Simulation summary

formula  space group  system  observed  method  remark  result
CaCd2  P6/mmm  -  -  optB88-vdW  -  formation energy -0.36 eV/atom
Mg<sub>3</sub>SbBi  P3m1, trigonal  +1.6% equibiaxial strain in (0001)  -  PBE+D3(BJ)  without LO-TO splitting  highest zone-center phonon frequency 242 cm-1
Y<sub>2</sub>Sb<sub>4</sub>Te<sub>9</sub>  -  2D form, keeping the Bi<sub>2</sub>Sb<sub>4</sub>Te<sub>9</sub> lattice  -  DFT-PBEsol  -  computed band gap 0.98 eV
iridarsenite (iridium diarsenide)  -  -  volume = 17.34 Å³/atom (diffraction)  DFT-PBEsol  -  volume 17.5 Å³/atom
Li2VBiO6  R3  -  -  DFT-PBEsol  -  hole mass (harmonic mean over directions) 1.572 m_e
AuScTi2O6  Pmm2  -  -  DFT-PBEsol  -  volume 11.9 Å³/atom
SiO<sub>2</sub> (silicon dioxide)  C2/c, monoclinic  (001) biaxial strain, ε<sub>∥</sub> = -2.25%, ε<sub>⊥</sub> = 0  -  DFT-PBE  -  mean distance to the nearest neighbour 1.630 Å; shortest distance from O to its first shell of neighbours 1.624 Å; longest distance from O to its first shell of neighbours 1.638 Å
BaPbZr<sub>2</sub>O<sub>6</sub>  Cm, monoclinic  -0.75% equibiaxial strain in (100)  -  SevenNet-l3i5 (machine-learned potential)  -  volume 15.2 Å³/atom